First-principles data

We ran SevenNet-l3i5 (machine-learned potential) on zincblende tantalum carbide and found that its cell volume per atom is 14.1 Å³/atom. Experiment gives TaC (Fm-3m) a volume of 11.04 Å³/atom (diffraction).
When W3MoS4Te3Se [No. 6] is calculated with rev-vdW-DF2, the electron effective mass is 0.54 mₑ.
When a (0001) film of Ba3GaN3 (about 8 Å thick (on the ordered crystal's own axes)) is calculated with DFT (PBEsol), the ionization energy is 2.96 eV.
When CsRbZrCl6 [No. 216] is calculated with SCAN (remark: doubtful: it includes the strain energy of another functional's geometry), the heat of formation is -2.30 eV atom⁻¹.